{"formula": "UAsTe", "sg": "P4/nmm, #129", "xc": "HSE12s", "density of states within about 0.2 eV of the Fermi level [states/eV per atom]": 0.315, "spin polarisation near the Fermi level [%]": 35.74, "largest spin moment on one atom [μB]": 2.010, "lab value": "UAsTe (I4/mmm): ordered moment 1.59 μB (for U, 4.2 K, neutron powder diffraction)"}
{"formula": "CaAg2GeSi", "sg": "I4mm, #107", "case": "(100) surface plane, thickness t = 4.3 Å", "xc": "HSE06", "density of states within about 0.2 eV of the Fermi level [states/eV per atom]": 0.406}
{"formula": "Au2Bi3", "sg": "P63/mmc, #194", "case": "(0001) surface plane, thickness t = 13.3 Å", "xc": "r2SCAN+SOC", "calculated band gap [eV]": 0.00}
{"formula": "BaGa", "sg": "I4/mmm, #139", "case": "neutral interstitial carbon atom (C(i)), 64-atom supercell, Ba-rich conditions", "xc": "PBEsol", "formation energy [eV]": 1.51}
{"formula": "RbH3O2", "sg": "Cmc21, #36", "case": "sodium atom occupying a rubidium lattice site (Na(Rb)), on 1 of 6 sublattice sites", "xc": "LDA", "remark": "doubtful: it includes the strain energy of another functional's geometry", "substitution energy [eV]": 0.50}
{"formula": "β-AgGaO2", "case": "(100) surface plane, thickness t = 8.2 Å", "xc": "r2SCAN", "electron affinity [eV]": 5.05}
{"formula": "SnB2O3F2", "sg": "P31m", "case": "sheet, 1 layer", "xc": "optB88-vdW", "remark": "doubtful: it includes the strain energy of another functional's geometry", "formation energy [eV/atom]": -2.35}
{"formula": "Ga4N2PSb", "sg": "Pmm2", "case": "neutral Ga-on-P antisite, 32-atom cell, from the pure elements", "xc": "PBEsol", "formation energy [eV]": 1.23}